PET-OMat-S (machine-learned potential) gives PbSiSn (Cm) a shear modulus (Hill average) of 20.26 GPa and a Young's modulus (Hill average) of 51.80 GPa.

DFT (PBE) gives Ag2H2OS (Pm) a formation energy of -0.26 eV/atom.

MACE-MPA-0+D3(BJ) (machine-learned potential) gives ordered Hf0.5Zr0.5O2 (P-4m2) (+3% shear strain between [001] and [110]) a lowest optical phonon at the zone centre (negative if imaginary) of 75.59 cm⁻¹.

DFT (PBE) gives α-quartz O2Si (P3_121) (+1% biaxial strain in the (0001) plane) a lowest optical phonon at the zone centre (negative if imaginary) of 105.3 cm⁻¹.

When La (Fm-3m) is measured, the C44 is 18 GPa (fcc, single crystal, 298 K, metastable fcc phase). revTPSS gives fcc La (Fm-3m) an elastic constant C44 of 22.08 GPa.

DFT (PBEsol) predicts that Ca2O6RuSn (I4/m) has a formation energy of -2.05 eV/atom.

As measured, unstrained In0.5Ga0.5P (CuPt-ordered, R3m) has a band gap of 1.85 eV (298 K, ordered alloy, smallest gap observed). HSE06@PBE predicts that CuPt-ordered In0.5Ga0.5P (+3% biaxial strain in the (0001) plane, other dimensions held) has a calculated smallest direct gap of 1.060 eV.

DFT-LDA predicts that TiNbC2 (P4/mmm) has a formation energy of -0.85 eV/atom.

rev-vdW-DF2 gives CuSe (P4/nmm) a density of states within about 0.2 eV of the Fermi level of 0.698 states/eV per atom, a mean Fermi velocity of 4.433 10⁵ m/s and an energy relative to the P63/mmc structure of 29.45 meV/atom.

DFT (PBEsol) predicts that HfVO4 (I41md) has a volume of 11.0 Å³/atom.

DFT (PBEsol) predicts that Fe6Ga2C (P4/mmm) (-1.2% biaxial strain in the (100) plane) has a lattice constant c of 6.912 Å, a density of 8.297 g/cm³, a mean distance to the nearest neighbour of 2.149 Å, a shortest distance from Ga to its first shell of neighbours of 2.528 Å, a longest distance from Ga to its first shell of neighbours of 2.659 Å and a strain normal to the (100) plane of 0.913 %.

PET-OMAD-S (machine-learned potential) predicts that AsBiGaIn (R3m) (on the lattice of InGaAsSb) has a bulk modulus of 58 GPa.

HSE06 hybrid DFT gives TaCl5 (P21/c) a calculated smallest direct gap of 3.956 eV.

PBE+U predicts that CoEu4In (F-43m) has a formation energy of -0.06 eV/atom.

DFT-LDA gives B2 BrCs (at 3 GPa) an electron effective mass of 0.39 m_e.

As measured, O3RuSr (Pnma) at ambient pressure has a band gap of 0 eV (a metal, no gap). DFT (PBE) gives O3RuSr (I4/mcm) (at 5 GPa) a calculated band gap of 0.00 eV.

DFT (PBEsol) gives Al2Co (P-3m1) (at 4 GPa) a lattice constant a of 2.728 Å, a lattice constant c of 6.014 Å, a density of 4.836 g/cm³, a mean distance to the nearest neighbour of 2.411 Å, a shortest distance from Co to its first shell of neighbours of 2.411 Å and a longest distance from Co to its first shell of neighbours of 2.411 Å.

optB88-vdW gives ordered W0.5Mo0.5STe (P3m1) (remark: doubtful: the gap is so narrow that the bands may be crossed or inverted) a calculated band gap of 0.14 eV.

r2SCAN meta-GGA gives MgSi8Ti11 (P4/m) (+0.8% biaxial strain in the (001) plane) a density of states within about 0.4 eV of the Fermi level of 0.685 states/eV per atom.

r2SCAN meta-GGA predicts that ordered Ga0.4Al0.6Sb (Imm2) (-0.75% biaxial strain in the (100) plane) has a volume of 29.0 Å³/atom.

revPBE gives CGaGeV (R3m) a magnetic moment of 0.11 μB/atom.

As measured, RbZn4As3 (P4/mmm) has a volume of 22.52 Å³/atom (200 K, diffraction). optB88-vdW predicts that RbZn4As3 (P4/mmm) has a volume of 23.2 Å³/atom.

GFN1-xTB (tight binding) predicts that Ge6Si5Sn (Cm) (remark: doubtful: the gap is so narrow that the bands may be inverted) has a hole mass (harmonic mean over directions) of 0.169 m_e.

DFT-LDA gives ZnSiAs2 (I-42d) (on the lattice of CdSiAs2) a lowest optical phonon at the zone centre (negative if imaginary) of 80.60 cm⁻¹.

DFT-LDA predicts that ScTaIn2As2 (F222) has a formation energy of -0.25 eV/atom.

SevenNet-0 (machine-learned potential) predicts that InLu3S4 (Pm-3m) has a bulk modulus of 79 GPa.

DFT (PBEsol) predicts that zinc-blende SiGe (F-43m) (-0.5% biaxial strain in the (001) plane) has a volume of 21.1 Å³/atom.

As measured, GaN (wurtzite, P63mc) has a hole mass of 0.8 m_e (approximate). RPBE predicts that cubic GaN has a hole mass (harmonic mean over directions) of 0.365 m_e.

PET-OMAD-S+D3(BJ) (machine-learned potential) gives O6SnSr2Ti (Fm-3m) (-1.2% uniaxial strain along [110]) an energy relative to the unstrained cell of 1.389 meV/atom and a uniaxial stress, positive in tension of -3.037 GPa.

SevenNet-l3i5 (machine-learned potential) predicts that Y2ScAlO6 (P4/mmm) has a lowest optical phonon at the zone centre (negative if imaginary) of -221.5 cm⁻¹.

DFT (PBE) predicts that ordered Ga0.4Al0.6P (I-4m2) (at 6 GPa) (remark: doubtful) has an electron effective mass of 0.35 m_e.

DFT (PBE) gives ordered Sn0.25Ge0.75Se0.25Te0.75 (Cm) (+2% biaxial strain in the (001) plane, other dimensions held) a mean distance to the nearest neighbour of 2.839 Å, a shortest distance from Te to its first shell of neighbours of 2.859 Å and a longest distance from Te to its first shell of neighbours of 3.303 Å.